Simulation summary

[r²SCAN] monoclinic Sn₄Zr₃Sb₂ (space group C2, #5): shear modulus = 64 GPa, modulus of elasticity in tension = 157 GPa
[r²SCAN] Sc2Si2O7 (space group P-1): bulk modulus B0 = 175 GPa
[r²SCAN+rVV10] wurtzite zinc monoxide(10-10) (space group P6₃mc, #186): specific surface energy = 1.3 J/m²
[r²SCAN] ThHf2N4 (space group Pnma): E_f = -1.9 eV atom⁻¹
[r²SCAN+rVV10] Cd24Be7PdSe32 (space group P-43m) (remark: the magnetic order is undecided): magnetic moment per atom = 0.0 Bohr magnetons per atom
[r²SCAN+rVV10] triclinic Zn₂(PO₄)(OH) (zinc hydroxide phosphate) (space group P-1, #2): V/N = 11 Å³/atom [experiment: volume 10.82 Å³/atom (diffraction)]
[r²SCAN] hexagonal Pt₃Pr₇ (space group P6₃mc, #186): density = 8.80 g/cm³, energy relative to competing phases = -11 meV atom⁻¹, electronic density of states at the Fermi level N(EF) = 1.02 per eV per atom
[HSE06, as a correction to r²SCAN+rVV10] orthorhombic InAsTe₃(010) (space group Cmc2₁, #36): HSE06 ionisation potential (IP) = 5.29 eV, E_vac − EC (HSE06) = 4.65 eV
[r²SCAN] rhombohedral Al₂CoFe₄ (space group R-3m, #166): E_f = -0.2 eV atom⁻¹
[HSE] orthorhombic GaSm₃S₆ (space group Pnnm, #58) (remark: 4f levels left out): computed energy gap = 1.6 eV
[optB86b-vdW] orthorhombic Pd₂Se₃ (space group Pmmn, #59): V/N = 24 Å³/atom
[r²SCAN+rVV10] monoclinic HfTl₂Se₃ (space group P2₁/m, #11), neutral vacant Se site (VSe): vacancy-induced change in total magnetic moment = 0.00 μB
[r²SCAN] Mg2CdTeSe2 (space group Cmc21), (110) surface: ΔE_ads of undissociated H₂ at the r²SCAN level = -0.10 eV
[r²SCAN+rVV10] monoclinic Bi₃LaSe₆ (space group P2₁/m, #11): magnetic moment per atom = 0.0 Bohr magnetons per atom
[r²SCAN+U] orthorhombic Cu₂Y₂O₅ (space group Pna2₁, #33): density = 5.42 g/cm³, energy relative to competing phases = 20 meV atom⁻¹
[r²SCAN] rhombohedral Zr₄PbS₈ (space group R-3m, #166): magnetic moment per atom = 0.0 Bohr magnetons per atom
[PBEsol+U+V (U and V by linear response)] triclinic CuLu₃O₆ (space group P-1, #2), element: Cu: PBEsol+U+V max. site moment = 0.00 μB
[r²SCAN] monoclinic HgMg₂Te₃ (space group Cc, #9): optical dielectric constant calculated with r2SCAN = 6.59
[r²SCAN] orthorhombic Al₂Mg₁₀Ba(011) (space group Fmmm, #69): specific surface energy = 0.8 J/m²
[r²SCAN] orthorhombic FeTaSi(101) (space group Pnma, #62): adsorption energy E_ads of H at the r2SCAN level = -1.08 eV, r2SCAN-calculated adsorption energy E_ads for OH = -2.041 eV, r2SCAN adsorption energy of H relative to that of OH = 0.96 eV
[r²SCAN] tetragonal Pd₂USi₂ (space group I4/mmm, #139): density = 9.79 g/cm³, energy relative to competing phases = -61 meV atom⁻¹, energy of cohesion = 5.34 eV atom⁻¹, electronic density of states at the Fermi level N(EF) = 0.66 per eV per atom
[HSE06, as a correction to r²SCAN+rVV10] hexagonal TmHI₂(0001) (space group P6₃/mmc, #194) (remark: 4f levels left out): HSE06 ionisation potential (IP) = 6.15 eV, E_vac − EC (HSE06) = 2.50 eV
[r²SCAN+rVV10] trigonal Sn₇Zr₁₀ (space group P-31m, #162): E_f = -0.7 eV atom⁻¹
[r²SCAN] W15Mo16Fe (space group F-43m) (remark: the magnetic order is undecided): magnetic moment per atom = 0.1 Bohr magnetons per atom
[r²SCAN] orthorhombic InMg₂AsN₄ (space group Pmn2₁, #31): magnetic moment per atom = 0.0 Bohr magnetons per atom
[r²SCAN+rVV10] monoclinic Sb₂S (space group P2₁/m, #11): bulk modulus B0 = 18 GPa
[r²SCAN] orthorhombic VAgK₂S₄ (space group Fddd, #70): E_f = -1.1 eV atom⁻¹
[r²SCAN+rVV10] Y10Ga3Si3 (space group P-62m): density = 4.83 g/cm³, energy relative to competing phases = 12 meV atom⁻¹, energy of cohesion = 4.89 eV atom⁻¹, electronic density of states at the Fermi level N(EF) = 0.45 per eV per atom
[r²SCANh] tetragonal V₄CaO₉ (space group P4/n, #85): magnetic moment per atom = 0.0 Bohr magnetons per atom
[RPBE] D024 HfPd3 (space group P63/mmc), (0001) surface (remark: on the second side of (0001), next to Pd): RPBE energy barrier for dissociative chemisorption of H₂(g) = 0.39 eV, RPBE energy of the H₂ dissociation transition state relative to the gas-phase molecule and clean surface = 0.39 eV
[HSE] Sc₂ZnO₄ spinel: computed energy gap = 4.9 eV
[GGA-PBEsol] Ba2Pb(AsO4)2 (space group R-3m): E_f = -2.0 eV atom⁻¹